DFT results

Crystal, Symmetry, Case, Functional, Volume [Å³ per atom], experimental value
VW2, #139, -, HSE, 14.8, -
Mg4AsSe2Cl, #139, -, PET-OMAD-S (machine-learned potential), 20.3, -
Sr2Sb2O2S3, #12, -2.4% equibiaxial strain in (001), MACE-MPA-0 (machine-learned potential), 21.8, -
Ga2CO, P-4m2, -, AM05, 12.1, -
Cu2GaAlSe2S2, P1, -, HSE, 20.4, -
SiO2, I-42d, +3% uniaxial strain along [110], r²SCAN, 15.4, unstrained SiO2 (P3221): volume 13.03 Å³/atom (diffraction)
AuNi2In, I-4m2, -, BEEF-vdW, 15.3, -
Cd2Mg3ZnS6, #1, -, r²SCAN, 23.0, -
YAu2Ga3, P6/mmm, -, GGA-PBEsol, 18.4, -
HfNb3N4, #139, -, HSE, 10.8, -
VTiSiC3, #156, P = 1.5 GPa, r²SCAN, 11.5, -
CsCuAlF6, #5, -, HSE, 17.1, -
ZrNbV2Ge2, #99, -, r²SCAN, 16.0, -
Sr2MgWO6, #2, -, HSE, 12.4, -
Zr3NiCu2Al3, P-62m, -, MS2, 16.1, -
MnTiF6, #148, -, GGA-PBEsol, 14.5, -
BaSrTiSe4, #11, -, PET-OMat-S (machine-learned potential), 31.3, -
ordered Si0.5Ge0.5S2, #88, -, rVV10, 22.0, -
W2Cu, #164, -, EAM (force field), 15.3, -
SiGe4C, P3m1, at 3 GPa, PET-OMat-S (machine-learned potential), 18.6, -
TaIn, P213, -, PET-OMat-S (machine-learned potential), 20.3, -
CuVN2, R-3m, -, r²SCAN, 9.1, -
HfMoTi2N4, #25, -, r²SCAN, 10.1, -
NaGaGe, #194, -, HSE, 23.9, -